We ran HSE06 on ReInO4 [No. 88] and found that its calculated minimum direct band gap is 2.26 eV and its calculated band gap including spin-orbit coupling is 2.16 eV.
We ran HSE06+D3, of the electrons alone, at long wavelengths on Pb2TeSe [No. 166] and found that its double refraction is 0.042 and its RI is 4.540.
We ran r2SCAN on NbInCa2O6 [No. 14] and found that its crystallographic density Dx is 5.11 g/cm3, its ΔE vs. competing phases is -7 meV atom⁻¹ and its cohesive energy (E_coh) is 5.91 eV per atom.
We ran optB86b-vdW on AlBa2Si3 [No. 8] and found that its crystallographic density Dx is 4.12 g/cm3 and its DOS at the Fermi level is 0.48 per eV per atom.
When IrScPr2O6 [No. 14] is calculated with r²SCAN, of the electrons alone, at long wavelengths, the RI is 2.330 and the double refraction is 0.055.
We ran r2SCAN on HfZrN2Se [P-6m2] and found that its total magnetic moment per atom is 0.0 μB/atom.
We ran r2SCAN on BiI2Br [No. 44] and found that its effective mass of electrons is 0.25 m₀.
When SnO2 [No. 12] is calculated with LDA, the cell volume per atom is 12 Å3/atom. When SnO2 (P42/mnm) is measured, the volume is 11.92 Å³/atom (diffraction).